Relaxed structures from a DFT study of interstitial Au in Bi2Te3 (R-3m)

They can include metastable forms and reference structures, such as a clean host or a free molecule. Learned potentials proposed many of the starting structures, and made any amorphous part.

A periodic cell (AuBi20Te30, atomic moments summing to 0.7 μB), relaxed in r2SCAN+rVV10:
51
Lattice="-10.9873 3.8061 0 -2.1975 6.3435 -10.4599 -2.1975 -8.8809 -10.4599" pbc="T T T"
Bi -8.762 -0.03 -18.877
Bi -13.171 -0.023 -18.827
Te -10.967 -1.325 -17.11
Te -6.59 -1.316 -17.115
Te -13.207 2.493 -17.098
Te -13.133 -2.49 -14.29
Te -8.761 -2.493 -14.274
Te -4.378 -2.476 -14.286
Te -10.959 1.341 -14.294
Te -6.57 1.322 -14.287
Te -13.163 5.117 -14.177
Bi -13.167 0.026 -12.565
Bi -8.781 0.02 -12.556
Bi -6.609 3.819 -12.55
Bi -10.965 -3.777 -12.53
Bi -6.582 -3.777 -12.515
Bi -4.431 -0.005 -12.507
Bi -10.957 3.822 -12.501
Bi -13.161 7.635 -12.357
Te -8.764 -5.092 -10.459
Te -4.382 -5.059 -10.479
Te -10.989 -1.281 -10.496
Te -6.627 -1.277 -10.464
Te -2.206 -1.263 -10.482
Te -8.763 2.528 -10.465
Te -4.394 2.544 -10.468
Te -6.523 6.355 -10.469
Te -13.153 -5.055 -10.429
Te -10.952 6.342 -10.446
Bi -10.984 1.256 -8.566
Bi -2.19 -6.367 -8.393
Bi -8.799 -2.599 -8.429
Bi -4.424 -2.551 -8.423
Bi -6.557 1.248 -8.383
Bi -2.205 1.255 -8.432
Bi -8.719 5.086 -8.433
Bi -4.374 5.051 -8.375
Te -10.973 3.779 -6.761
Te -6.616 -3.854 -6.679
Te -2.193 -3.802 -6.682
Te -4.401 -0.06 -6.653
Te -8.809 -0.043 -6.715
Te -6.589 3.753 -6.65
Te -2.191 3.735 -6.637
Au -10.979 1.294 -5.23
Te -6.564 -1.212 -3.817
Te -2.154 -1.236 -3.761
Te -8.761 2.538 -3.775
Te -4.341 2.588 -3.796
Bi -6.53 1.281 -2.043
Bi -2.161 1.327 -2.047

A periodic cell (AuBi20Te30, atomic moments summing to 0.7 μB), relaxed in r2SCAN+rVV10 with forces of up to 0.16 eV/Å left:
51
Lattice="-10.9873 3.8061 0 -2.1975 6.3435 -10.4599 -2.1975 -8.8809 -10.4599" pbc="T T T"
Bi -13.183 -0.139 -18.942
Bi -8.821 -0.007 -18.875
Te -11.027 -1.353 -17.142
Te -6.622 -1.291 -17.126
Te -13.292 2.298 -17.082
Te -13.144 -2.485 -14.296
Te -8.751 -2.497 -14.304
Te -10.977 1.305 -14.311
Te -6.553 1.315 -14.259
Te -4.416 -2.504 -14.232
Te -13.253 5.051 -14.006
Bi -10.968 -3.761 -12.559
Bi -8.811 0.015 -12.586
Bi -6.548 3.847 -12.566
Bi -6.623 -3.827 -12.542
Bi -13.177 0.019 -12.524
Bi -10.923 3.781 -12.484
Bi -13.116 7.705 -12.519
Bi -4.521 -0.074 -12.4
Te -4.392 -5.102 -10.466
Te -13.146 -5.035 -10.49
Te -11.001 -1.253 -10.483
Te -13.173 2.514 -10.473
Te -8.748 2.529 -10.488
Te -4.296 2.602 -10.506
Te -10.946 6.294 -10.5
Te -6.57 6.351 -10.468
Te -8.81 -5.056 -10.437
Te -6.709 -1.313 -10.446
Bi -6.432 1.353 -8.557
Bi -4.476 -2.545 -8.489
Bi -10.941 1.293 -8.459
Bi -2.216 -6.363 -8.425
Bi -2.171 1.23 -8.398
Bi -8.746 5.04 -8.423
Bi -4.348 5.103 -8.416
Bi -8.886 -2.507 -8.316
Te -6.644 -3.833 -6.669
Te -2.262 -3.8 -6.724
Te -4.415 -0.049 -6.721
Te -8.604 0.19 -6.702
Te -2.198 3.734 -6.681
Te -10.98 3.759 -6.671
Te -6.537 3.766 -6.712
Au -10.805 -1.34 -6.256
Te -6.559 -1.212 -3.804
Te -2.127 -1.214 -3.833
Te -8.709 2.603 -3.837
Te -4.355 2.564 -3.832
Bi -6.56 1.307 -2.059
Bi -2.168 1.292 -2.089

A periodic cell (AuBi20Te30, charge -1), relaxed in r2SCAN+rVV10 with forces of up to 0.16 eV/Å left:
51
Lattice="-10.9873 3.8061 0 -2.1975 6.3435 -10.4599 -2.1975 -8.8809 -10.4599" pbc="T T T"
Bi -13.183 -0.087 -18.892
Bi -8.799 -0.018 -18.819
Te -13.226 2.373 -17.169
Te -11.015 -1.317 -17.073
Te -6.608 -1.326 -17.111
Te -8.833 2.508 -17.069
Te -13.234 4.579 -14.484
Te -13.16 -2.498 -14.217
Te -4.432 -2.549 -14.214
Te -8.749 -2.437 -14.216
Te -10.969 1.288 -14.219
Te -6.585 1.34 -14.245
Bi -6.62 -3.791 -12.474
Bi -13.2 0.008 -12.483
Bi -4.422 -0.012 -12.491
Bi -8.768 0.052 -12.468
Bi -11.052 3.807 -12.512
Bi -6.652 3.863 -12.516
Bi -10.96 -3.737 -12.434
Au -13.168 7.363 -11.554
Te -4.492 2.537 -10.468
Te -8.849 2.571 -10.459
Te -8.8 -5.07 -10.403
Te -4.409 -5.075 -10.411
Te -6.641 -1.283 -10.416
Te -2.253 -1.264 -10.443
Te -11 -1.227 -10.406
Te -10.924 6.265 -10.414
Te -6.599 6.358 -10.413
Bi -2.202 -6.503 -8.475
Bi -6.605 1.292 -8.451
Bi -4.419 -2.565 -8.374
Bi -11.055 1.241 -8.381
Bi -2.245 1.271 -8.416
Bi -4.404 5.045 -8.404
Bi -8.807 -2.525 -8.345
Bi -8.813 5.055 -8.35
Te -2.262 -3.869 -6.666
Te -4.498 -0.003 -6.721
Te -11.07 3.812 -6.653
Te -6.527 3.791 -6.678
Te -8.876 -0.001 -6.637
Te -2.227 3.76 -6.65
Te -2.56 -0.974 -3.932
Te -8.424 2.851 -3.866
Te -6.669 -1.18 -3.786
Bi -10.974 1.248 -3.766
Te -4.361 2.589 -3.722
Bi -6.596 1.318 -1.99
Bi -2.189 1.289 -1.98
Te -10.948 3.765 -0.039

A periodic cell (AuBi38Te57, charge -1), relaxed in r2SCAN+rVV10:
96
Lattice="-4.3949 10.1496 -10.4599 -15.3822 3.8061 0 -4.3949 12.687 10.4599" pbc="T T T"
Te -4.394 10.138 -10.445
Bi -8.834 12.655 -8.46
Bi -17.636 12.679 -8.395
Bi -13.264 12.713 -8.222
Te -4.467 7.618 -6.736
Te -10.982 11.428 -6.661
Te -6.615 11.399 -6.745
Te -17.587 15.214 -6.725
Te -8.788 15.194 -6.736
Te -13.215 15.354 -6.65
Te -15.46 11.433 -6.598
Te -10.977 6.337 -3.704
Te -6.593 6.343 -3.69
Te -17.649 10.15 -3.665
Te -13.188 10.165 -3.721
Te -8.772 10.169 -3.72
Te -4.386 10.195 -3.717
Te -15.373 13.996 -3.707
Te -10.961 13.953 -3.719
Te -6.556 13.982 -3.711
Te -13.103 17.7 -3.677
Te -8.744 17.747 -3.693
Te -17.562 17.807 -3.735
Bi -19.661 16.581 -2.065
Bi -17.261 20.963 -2.133
Bi -13.16 5.086 -1.989
Bi -8.774 5.053 -2.019
Bi -15.386 8.901 -2.04
Bi -10.967 8.891 -2.025
Bi -6.556 8.917 -2.033
Bi -17.559 12.709 -2.044
Bi -13.166 12.706 -2.015
Bi -8.736 12.702 -2.013
Bi -10.925 16.449 -1.996
Bi -6.494 16.519 -2.01
Bi -15.446 16.565 -2.045
Bi -13.092 20.227 -2.04
Bi -8.766 20.284 -1.988
Bi -4.472 5.106 -1.865
Te -10.987 3.727 -0.004
Te -2.206 3.789 0.013
Te -13.199 7.602 -0.03
Te -8.786 7.597 -0.01
Te -4.397 7.628 0.019
Te -15.394 11.428 -0.016
Te -10.984 11.415 -0.013
Te -6.579 11.41 0.01
Te -17.558 15.236 0.015
Te -13.184 15.223 0.012
Te -8.739 15.219 0.018
Te -10.974 19.009 0.004
Te -19.687 19.119 0.029
Te -15.399 19.124 -0.014
Te -13.245 22.844 -0.031
Te -6.647 3.772 0.058
Te -21.981 22.807 0.051
Te -17.762 22.971 0.327
Bi -11.015 6.254 1.949
Bi -6.444 14.047 1.886
Bi -6.618 6.249 1.998
Bi -15.406 6.314 2.045
Bi -17.596 10.129 2.046
Bi -13.215 10.126 1.975
Bi -8.764 10.099 1.983
Bi -15.383 13.939 2.032
Bi -11.015 13.971 2.003
Bi -17.561 17.767 2.025
Bi -13.252 17.795 1.988
Bi -11.079 21.579 1.979
Bi -4.432 10.152 2.068
Bi -8.817 17.744 2.089
Bi -15.446 21.591 2.064
Bi -19.832 21.568 2.16
Te -11.021 8.736 3.57
Te -8.71 12.714 3.614
Te -15.375 8.866 3.727
Te -6.599 8.87 3.722
Te -13.162 12.634 3.709
Te -17.58 12.663 3.728
Te -19.742 16.51 3.715
Te -15.369 16.476 3.726
Te -11.046 16.483 3.72
Te -13.21 20.299 3.728
Te -6.637 16.434 3.777
Te -17.573 20.269 3.783
Te -10.742 10.743 6.195
Au -9.777 13.175 6.213
Te -8.527 15.459 6.612
Te -15.348 11.49 6.716
Te -17.614 15.236 6.731
Te -13.263 15.203 6.745
Te -6.531 11.408 6.754
Te -19.74 19.031 6.765
Bi -15.481 14.005 8.449
Bi -6.591 13.985 8.426
Bi -11.398 13.6 8.459

A periodic cell (AuBi38Te57, charge -1), relaxed in r2SCAN+rVV10 with forces of up to 0.10 eV/Å left:
96
Lattice="-4.3949 10.1496 -10.4599 -15.3822 3.8061 0 -4.3949 12.687 10.4599" pbc="T T T"
Bi -17.584 12.576 -8.496
Bi -13.202 12.677 -8.419
Bi -8.804 12.663 -8.443
Te -4.397 7.566 -6.771
Te -6.602 11.305 -6.793
Te -15.385 11.37 -6.756
Te -8.829 15.22 -6.761
Te -10.99 11.4 -6.733
Te -17.601 15.192 -6.736
Te -13.205 15.219 -6.723
Te -6.638 13.411 -3.96
Te -9.214 18.022 -3.923
Bi -6.616 16.458 -3.77
Te -10.998 6.344 -3.721
Te -6.589 6.353 -3.719
Te -8.849 10.119 -3.708
Te -4.381 10.119 -3.707
Te -17.586 10.154 -3.716
Te -13.215 10.159 -3.73
Te -15.42 13.975 -3.737
Te -11.003 13.955 -3.746
Te -17.611 17.794 -3.726
Te -13.241 17.765 -3.714
Bi -13.195 12.714 -2.051
Bi -13.175 5.079 -2.015
Bi -8.777 5.098 -2.017
Bi -4.382 5.086 -2.009
Bi -15.381 8.892 -2.012
Bi -11.018 8.878 -2.018
Bi -6.609 8.881 -2.02
Bi -17.569 12.688 -2.009
Bi -8.809 12.668 -2.021
Bi -19.798 16.481 -2.047
Bi -15.413 16.507 -2.025
Bi -11.004 16.502 -2.041
Bi -17.559 20.322 -2.004
Bi -13.17 20.3 -2.015
Bi -8.774 20.307 -1.997
Au -6.555 16.302 -1.083
Te -15.379 3.817 0.011
Te -10.983 3.842 0.03
Te -6.598 3.808 0.005
Te -2.209 3.822 0.019
Te -13.217 7.604 0.021
Te -8.824 7.627 0.003
Te -4.419 7.618 0.001
Te -15.389 11.413 0.004
Te -11.055 11.421 -0.026
Te -6.611 11.418 -0.013
Te -17.598 15.211 0.012
Te -13.213 15.221 -0.012
Te -8.848 15.204 -0.042
Te -19.684 18.984 0.021
Te -15.376 19.015 0.025
Te -10.98 18.974 -0.017
Te -21.952 22.818 -0.03
Te -17.555 22.842 0.022
Te -13.192 22.828 0.003
Bi -6.648 6.343 2.004
Bi -17.604 10.15 2.019
Bi -4.42 10.142 2.019
Bi -13.201 10.151 2.03
Bi -8.855 10.161 1.986
Bi -6.614 13.942 2.002
Bi -15.376 13.96 2.016
Bi -10.961 13.966 1.977
Bi -13.201 17.726 2.038
Bi -8.802 17.724 2.008
Bi -19.769 21.519 2.001
Bi -15.385 21.539 2.041
Bi -10.998 21.51 1.966
Bi -15.385 6.323 2.053
Bi -11.046 6.33 2.07
Bi -17.599 17.742 2.066
Te -15.42 8.902 3.743
Te -11 8.899 3.733
Te -6.675 8.905 3.659
Te -17.584 12.68 3.725
Te -13.149 12.698 3.681
Te -8.786 12.691 3.704
Te -19.814 16.48 3.723
Te -10.962 16.472 3.719
Te -6.581 16.467 3.702
Te -17.579 20.286 3.741
Te -13.167 20.269 3.721
Te -15.346 16.456 3.753
Te -15.009 11.682 6.596
Te -8.779 15.244 6.746
Te -19.78 19.036 6.75
Te -10.951 11.426 6.757
Te -6.59 11.463 6.779
Te -17.567 15.225 6.759
Te -13.164 15.275 6.764
Bi -10.97 13.972 8.432
Bi -15.353 13.988 8.486
Bi -6.583 13.979 8.458

A periodic cell (AuBi38Te57, atomic moments summing to 0.7 μB), relaxed in r2SCAN+rVV10:
96
Lattice="-4.3949 10.1496 -10.4599 -15.3822 3.8061 0 -4.3949 12.687 10.4599" pbc="T T T"
Te -4.407 10.159 -10.437
Bi -17.595 12.688 -8.407
Bi -8.778 12.665 -8.45
Bi -13.199 12.768 -8.402
Te -8.757 15.232 -6.77
Te -13.238 15.308 -6.759
Te -4.392 7.619 -6.7
Te -15.382 11.416 -6.728
Te -6.593 11.439 -6.706
Te -17.585 15.241 -6.718
Te -10.942 12.138 -6.421
Au -12.144 9.806 -6.11
Te -17.609 10.087 -3.774
Te -4.406 10.165 -3.757
Te -15.37 13.959 -3.753
Te -10.993 6.351 -3.712
Te -6.613 6.358 -3.733
Te -8.811 10.189 -3.714
Te -6.596 13.981 -3.723
Te -17.592 17.801 -3.737
Te -13.154 17.795 -3.716
Te -8.788 17.789 -3.698
Te -13.197 10.182 -3.597
Te -10.985 14.108 -3.619
Bi -4.402 5.081 -2.06
Bi -17.547 12.678 -2.112
Bi -19.764 16.499 -2.053
Bi -15.37 16.546 -2.064
Bi -13.18 5.082 -2.017
Bi -8.78 5.081 -2.02
Bi -15.467 8.817 -2.002
Bi -10.939 8.874 -1.985
Bi -6.58 8.903 -2.04
Bi -8.771 12.727 -2.002
Bi -13.186 12.797 -1.954
Bi -6.568 16.515 -2.024
Bi -17.57 20.325 -2.006
Bi -13.164 20.313 -2.034
Bi -8.759 20.32 -2.005
Bi -10.95 16.579 -1.931
Te -17.577 15.133 -0.07
Te -10.993 3.819 0.021
Te -6.599 3.805 0.007
Te -2.207 3.802 -0.019
Te -13.219 7.629 -0.016
Te -8.779 7.613 0
Te -4.398 7.604 -0.033
Te -15.384 11.411 -0.042
Te -10.982 11.427 0.005
Te -6.593 11.42 -0.006
Te -8.781 15.248 0.032
Te -13.194 15.251 0.011
Te -19.784 19.024 0.003
Te -15.381 18.962 -0.034
Te -21.979 22.843 0.024
Te -17.579 22.841 0.045
Te -13.206 22.825 0.034
Te -10.995 19.102 0.067
Bi -17.59 17.575 1.878
Bi -15.398 6.337 2.042
Bi -6.582 6.341 2.007
Bi -11.035 6.376 2.016
Bi -13.206 10.146 2.013
Bi -8.808 10.15 2.024
Bi -4.426 10.109 2.009
Bi -17.579 10.171 2.012
Bi -15.385 13.916 2.024
Bi -10.995 13.945 2.032
Bi -6.598 13.943 2.041
Bi -15.401 21.447 1.991
Bi -19.793 21.551 2.032
Bi -13.183 17.752 2.071
Bi -8.806 17.763 2.059
Bi -10.995 21.566 2.062
Te -15.386 8.891 3.719
Te -11.002 8.895 3.721
Te -6.595 8.867 3.718
Te -17.583 12.68 3.723
Te -13.185 12.675 3.725
Te -8.792 12.673 3.731
Te -19.756 16.45 3.69
Te -15.403 16.448 3.702
Te -10.985 16.472 3.749
Te -6.602 16.474 3.735
Te -17.648 20.118 3.708
Te -13.203 20.275 3.739
Te -15.379 11.443 6.747
Te -10.994 11.434 6.75
Te -6.583 11.413 6.734
Te -13.194 15.228 6.75
Te -8.814 15.2 6.739
Te -19.798 18.99 6.74
Te -17.561 15.226 6.763
Bi -6.606 13.936 8.447
Bi -10.986 13.962 8.45
Bi -15.353 13.962 8.471

A periodic cell (AuBi38Te57, charge +1), relaxed in r2SCAN+rVV10:
96
Lattice="-4.3949 10.1496 -10.4599 -15.3822 3.8061 0 -4.3949 12.687 10.4599" pbc="T T T"
Bi -17.595 12.686 -8.442
Bi -13.205 12.691 -8.372
Bi -8.775 12.673 -8.423
Te -4.404 7.62 -6.719
Te -15.395 11.427 -6.694
Te -10.976 11.417 -6.703
Te -6.592 11.416 -6.708
Te -17.584 15.216 -6.718
Te -13.2 15.221 -6.694
Te -8.781 15.215 -6.693
Te -10.995 6.366 -3.786
Te -6.588 6.369 -3.763
Te -13.178 10.162 -3.772
Te -8.789 10.159 -3.77
Te -4.391 10.151 -3.767
Te -10.981 13.945 -3.768
Te -6.597 13.944 -3.768
Te -15.383 13.961 -3.765
Te -17.607 17.743 -3.753
Te -13.169 17.709 -3.758
Te -8.801 17.751 -3.777
Te -17.579 10.187 -3.742
Bi -8.822 5.1 -2.086
Bi -10.988 8.899 -2.05
Bi -6.599 8.903 -2.054
Bi -13.184 12.693 -2.051
Bi -6.616 16.495 -2.065
Bi -13.189 20.256 -2.076
Bi -8.803 20.302 -2.06
Bi -13.165 5.076 -2.044
Bi -4.404 5.191 -1.964
Bi -15.373 8.902 -2.046
Bi -17.566 12.72 -2.033
Bi -8.789 12.69 -2.045
Bi -19.799 16.473 -2.042
Bi -15.396 16.495 -2.041
Bi -10.978 16.474 -2.042
Bi -17.664 20.268 -2.003
Te -10.97 3.76 -0.032
Te -2.194 3.813 -0.011
Te -6.597 3.871 0.009
Te -13.185 7.608 -0.015
Te -8.782 7.604 -0.003
Te -4.403 7.644 0.021
Te -15.38 11.425 0.002
Te -10.992 11.419 0.001
Te -6.597 11.42 0.015
Te -17.588 15.235 0.019
Te -13.199 15.228 0
Te -8.786 15.217 0.007
Te -19.786 19.033 0.007
Te -15.388 19.036 -0.011
Te -10.992 19.028 -0.012
Te -21.979 22.832 -0.021
Te -17.603 22.827 -0.023
Te -13.181 22.841 -0.036
Bi -15.385 6.343 2.032
Bi -11.008 6.296 1.986
Bi -17.578 10.148 2.046
Bi -13.197 10.14 2.032
Bi -8.818 10.077 1.982
Bi -11.029 13.973 2.017
Bi -6.576 13.976 2.011
Bi -13.198 17.762 2.039
Bi -8.813 17.774 2.015
Bi -19.8 21.572 2.047
Bi -15.364 21.565 2.041
Bi -10.997 21.57 2.028
Bi -6.589 6.389 2.115
Bi -4.395 10.186 2.074
Bi -15.394 13.953 2.052
Bi -17.566 17.771 2.053
Te -10.998 8.791 3.697
Te -8.791 12.67 3.688
Te -6.565 16.528 3.728
Te -15.386 8.875 3.758
Te -6.611 8.908 3.787
Te -17.586 12.684 3.77
Te -13.189 12.681 3.762
Te -19.775 16.523 3.771
Te -15.38 16.496 3.77
Te -10.99 16.502 3.754
Te -17.576 20.321 3.753
Te -13.186 20.305 3.758
Au -9.866 13.317 6.297
Te -11.049 10.993 6.51
Te -8.457 15.505 6.533
Te -15.401 11.399 6.68
Te -6.594 11.419 6.681
Te -17.602 15.228 6.665
Te -13.191 15.232 6.724
Te -19.722 19.043 6.698
Bi -15.441 13.965 8.378
Bi -6.548 13.992 8.387
Bi -11.138 14.071 8.695
Te -19.775 16.494 10.442

A periodic cell (AuBi38Te57, charge -1), relaxed in r2SCAN+rVV10:
96
Lattice="-4.3949 10.1496 -10.4599 -15.3822 3.8061 0 -4.3949 12.687 10.4599" pbc="T T T"
Bi -17.58 12.59 -8.47
Bi -13.197 12.682 -8.402
Bi -8.798 12.67 -8.425
Te -6.61 11.317 -6.757
Te -4.397 7.575 -6.732
Te -15.392 11.389 -6.711
Te -10.995 11.409 -6.693
Te -17.603 15.214 -6.689
Te -13.209 15.227 -6.684
Te -8.821 15.226 -6.713
Te -6.618 13.45 -3.957
Te -9.2 18.001 -3.942
Te -10.992 6.33 -3.767
Te -6.589 6.337 -3.759
Te -17.581 10.143 -3.756
Te -13.209 10.144 -3.768
Te -8.841 10.101 -3.75
Te -11 13.947 -3.783
Te -15.412 13.962 -3.772
Bi -6.592 16.483 -3.77
Te -17.61 17.78 -3.765
Te -13.244 17.754 -3.753
Te -4.382 10.109 -3.747
Bi -13.198 12.701 -2.063
Bi -19.793 16.468 -2.052
Bi -11.009 16.494 -2.05
Bi -13.181 5.072 -2.034
Bi -8.785 5.087 -2.038
Bi -4.387 5.076 -2.028
Bi -15.387 8.885 -2.028
Bi -11.02 8.867 -2.04
Bi -6.614 8.868 -2.037
Bi -17.578 12.681 -2.028
Bi -8.815 12.66 -2.043
Bi -15.42 16.499 -2.042
Bi -17.565 20.308 -2.021
Bi -13.181 20.292 -2.033
Bi -8.794 20.297 -2.017
Au -6.556 16.348 -1.092
Te -15.381 3.812 0.005
Te -10.985 3.835 0.025
Te -6.6 3.809 0.01
Te -2.209 3.817 0.016
Te -13.214 7.601 0.019
Te -8.821 7.624 -0.001
Te -4.419 7.615 0.003
Te -15.391 11.412 0.004
Te -11.054 11.417 -0.027
Te -6.615 11.421 -0.018
Te -17.595 15.207 0.019
Te -13.216 15.215 -0.01
Te -8.831 15.199 -0.033
Te -19.696 18.992 0.024
Te -15.373 19.01 0.027
Te -10.984 18.974 -0.017
Te -21.959 22.837 -0.018
Te -17.561 22.841 0.017
Te -13.192 22.827 0.002
Bi -6.639 6.352 2.031
Bi -17.592 10.152 2.04
Bi -8.843 10.162 1.996
Bi -4.423 10.155 2.031
Bi -6.606 13.948 2.023
Bi -15.371 13.963 2.043
Bi -10.95 13.977 1.992
Bi -8.799 17.728 2.024
Bi -19.769 21.535 2.026
Bi -10.992 21.518 1.988
Bi -15.373 6.31 2.059
Bi -11.039 6.333 2.081
Bi -13.196 10.165 2.051
Bi -13.2 17.734 2.054
Bi -17.607 17.753 2.069
Bi -15.381 21.548 2.055
Te -6.685 8.923 3.703
Te -13.141 12.714 3.704
Te -8.788 12.696 3.737
Te -6.589 16.478 3.742
Te -15.415 8.879 3.765
Te -11.003 8.909 3.767
Te -17.613 12.698 3.756
Te -19.813 16.49 3.766
Te -15.354 16.467 3.787
Te -10.966 16.483 3.754
Te -17.586 20.293 3.774
Te -13.179 20.28 3.757
Te -14.974 11.669 6.557
Te -10.947 11.419 6.718
Te -6.599 11.45 6.731
Te -17.57 15.211 6.718
Te -8.778 15.233 6.702
Te -13.162 15.259 6.72
Te -19.776 19.027 6.709
Bi -10.978 13.965 8.414
Bi -6.591 13.968 8.432
Bi -15.362 13.971 8.459

A periodic cell (AuBi20Te30, charge -1), relaxed in r2SCAN+rVV10:
51
Lattice="-10.9873 3.8061 0 -2.1975 6.3435 -10.4599 -2.1975 -8.8809 -10.4599" pbc="T T T"
Te -4.401 -2.498 -20.847
Bi -8.815 -0.119 -18.987
Bi -13.2 0.092 -18.659
Te -8.802 2.311 -17.275
Te -6.643 -1.328 -17.114
Te -10.987 -1.292 -17.037
Te -13.19 2.662 -16.933
Te -8.686 4.361 -14.695
Te -13.162 -2.506 -14.208
Te -8.779 -2.509 -14.196
Te -4.385 -2.507 -14.218
Te -6.513 1.196 -14.215
Te -10.985 1.314 -14.25
Te -13.147 5.217 -14.222
Bi -10.996 -3.804 -12.469
Bi -4.331 -0.04 -12.475
Bi -13.121 0.077 -12.526
Bi -8.864 0.058 -12.527
Bi -6.593 3.703 -12.487
Bi -10.76 4.39 -12.54
Bi -13.27 7.682 -12.463
Bi -6.659 -3.757 -12.362
Te -6.643 6.226 -10.507
Te -8.822 -5.112 -10.429
Te -4.382 -5.099 -10.424
Te -10.993 -1.261 -10.429
Te -6.601 -1.261 -10.434
Te -4.422 2.503 -10.431
Te -13.13 2.553 -10.402
Te -8.832 2.582 -10.438
Te -11.156 6.526 -10.05
Bi -4.385 -2.583 -8.492
Bi -8.802 -2.645 -8.441
Bi -10.993 1.244 -8.371
Bi -6.692 1.311 -8.398
Bi -4.423 5.061 -8.401
Bi -2.187 -6.341 -8.303
Bi -2.195 1.263 -8.33
Bi -8.821 5.109 -8.308
Te -4.432 -0.012 -6.708
Te -2.251 -3.814 -6.628
Te -8.793 -0.058 -6.641
Te -11.024 3.746 -6.592
Te -6.625 3.771 -6.601
Te -2.227 3.831 -6.608
Au -5.511 0.439 -4.157
Te -4.193 2.718 -3.863
Te -2.198 -1.229 -3.763
Te -8.833 2.547 -3.724
Bi -2.207 1.304 -2.02
Bi -7.06 0.893 -1.882

A periodic cell (AuBi20Te30, charge -1), relaxed in r2SCAN+rVV10:
51
Lattice="-10.9873 3.8061 0 -2.1975 6.3435 -10.4599 -2.1975 -8.8809 -10.4599" pbc="T T T"
Bi -13.157 -0.002 -19.009
Bi -8.74 -0.003 -18.787
Te -13.167 2.568 -17.231
Te -11.017 -1.27 -17.112
Te -6.575 -1.31 -17.078
Au -13.177 0.053 -15.695
Te -13.126 5.137 -14.267
Te -4.346 -2.477 -14.219
Te -8.773 -2.45 -14.244
Te -10.973 1.26 -14.242
Te -6.542 1.339 -14.223
Te -13.161 -2.524 -14.104
Bi -6.608 -3.758 -12.544
Bi -8.736 0.061 -12.484
Bi -4.369 0.063 -12.489
Bi -10.95 3.84 -12.519
Bi -6.583 3.861 -12.471
Bi -13.152 7.647 -12.534
Bi -10.965 -3.784 -12.448
Bi -13.182 0.033 -12.361
Te -4.406 -5.043 -10.461
Te -10.985 6.34 -10.47
Te -2.202 -8.861 -10.448
Te -8.734 -5.059 -10.411
Te -10.955 -1.241 -10.425
Te -6.509 -1.218 -10.448
Te -8.761 2.548 -10.426
Te -13.14 2.583 -10.417
Te -4.382 2.578 -10.448
Te -6.634 6.337 -10.42
Bi -2.187 -6.32 -8.412
Bi -8.734 -2.483 -8.424
Bi -4.374 -2.543 -8.38
Bi -6.56 1.258 -8.404
Bi -2.19 1.264 -8.372
Bi -8.771 5.062 -8.371
Bi -4.411 5.06 -8.371
Bi -10.979 1.281 -8.337
Te -4.388 -0.04 -6.653
Te -6.582 -3.824 -6.638
Te -2.188 -3.848 -6.609
Te -8.766 -0.025 -6.626
Te -11.008 3.792 -6.609
Te -6.607 3.778 -6.639
Te -2.149 3.838 -6.644
Te -6.554 -1.182 -3.765
Te -2.177 -1.197 -3.793
Te -8.756 2.624 -3.801
Te -4.362 2.607 -3.788
Bi -6.564 1.319 -2.044
Bi -2.216 1.257 -1.997

A periodic cell (AuBi20Te30, charge -1), relaxed in r2SCAN+rVV10:
51
Lattice="-10.9873 3.8061 0 -2.1975 6.3435 -10.4599 -2.1975 -8.8809 -10.4599" pbc="T T T"
Bi -13.17 -0.045 -18.897
Bi -8.748 0.06 -18.878
Te -13.213 2.48 -17.165
Te -10.984 -1.285 -17.134
Te -6.524 -0.409 -16.811
Au -7.718 -2.729 -16.552
Te -13.174 -2.502 -14.28
Te -4.412 -2.438 -14.281
Te -10.944 1.319 -14.315
Te -13.14 5.064 -14.327
Te -6.532 1.5 -14.159
Te -8.88 -2.517 -14.125
Bi -13.193 0.052 -12.571
Bi -10.959 3.827 -12.573
Bi -13.178 7.587 -12.564
Bi -6.558 -3.752 -12.517
Bi -8.752 0.102 -12.519
Bi -4.367 0.113 -12.471
Bi -11.11 -3.87 -12.435
Bi -6.553 3.912 -12.365
Te -6.591 -1.328 -10.553
Te -8.782 -5.066 -10.477
Te -4.38 -5.072 -10.509
Te -10.997 -1.22 -10.529
Te -13.159 2.54 -10.491
Te -8.754 2.575 -10.475
Te -10.959 6.321 -10.474
Te -2.221 6.264 -10.517
Te -4.374 2.523 -10.44
Te -6.583 6.437 -10.404
Bi -2.152 -6.357 -8.492
Bi -8.821 -2.531 -8.45
Bi -4.373 -2.548 -8.458
Bi -6.567 1.144 -8.493
Bi -10.937 1.285 -8.433
Bi -2.171 1.253 -8.412
Bi -8.746 5.077 -8.408
Bi -4.352 5.08 -8.385
Te -2.145 -3.823 -6.76
Te -6.658 -3.745 -6.722
Te -4.402 -0.063 -6.698
Te -8.792 -0.036 -6.692
Te -6.585 3.692 -6.684
Te -10.977 3.76 -6.667
Te -2.202 3.761 -6.681
Te -4.371 2.53 -3.881
Te -2.175 -1.259 -3.798
Te -6.519 -1.227 -3.789
Te -8.772 2.563 -3.802
Bi -6.556 1.301 -2.077
Bi -2.222 1.297 -2.133
